Computed values

compound & space group & case & method & remark & result & measured \\
\hline
Fe$_3$Co$_4$Pt & Cmmm & +1.2% uniaxial strain along [001] & AM05 & - & total magnetic moment per atom 1.9 μB per atom & - \\
zinc-blende BN & - & - & DFT (PBE) & - & bulk modulus B$_0$ 372 GPa & bulk modulus 400 GPa (zinc blende, 300 K) \\
wüstite (FeO) & - & +1% biaxial strain in the (001) plane & SevenNet-0 (machine-learned potential) & - & mean atomic volume 11 Å^3/atom & unstrained FeO (Fm-3m): volume 10.12 Å³/atom (298 K, diffraction) \\
LaNaO$_2$ & R-3m & at 10 GPa & DFT (PBEsol) & - & lowest Γ-point phonon frequency excluding acoustic modes (imaginary reported as negative) -114.8 cm-1; average high-frequency dielectric constant 3.740; directionally averaged long-wavelength refractive index 1.934; linear birefringence (e-ray index minus o-ray index) -0.258 & - \\
MnCoS & P-43m & - & revPBE & - & DOS within ~0.4 eV of E$_F$ 0.756 states/eV per atom; spin polarization near E$_F$ 37.19 %; highest spin magnetic moment among all atomic sites 3.405 Bohr magnetons & - \\
Sr$_2$SnTiO$_6$ & P4/mmm & started as P4/mmm & r2SCAN+rVV10 & - & calculated direct band gap 2.778 eV & - \\
Sr$_2$AlNbO$_6$ & P4/mmm & - & DFT (PBEsol) & doubtful & hole eff. mass (directional harmonic avg.) 1.494 mₑ & - \\
rhombohedral Ba$_2$BiTaO$_6$ & - & - & DFT (PBE) & - & unit-cell edge length a 6.141 Å; c-axis lattice parameter 14.82 Å; calculated density 7.831 g/cm^3; nearest-neighbor distance averaged over all atoms 2.190 Å; distance from bismuth to the closest atom in its first coordination shell 2.367 Å; distance from Bi to its farthest first-shell neighbor 2.367 Å & - \\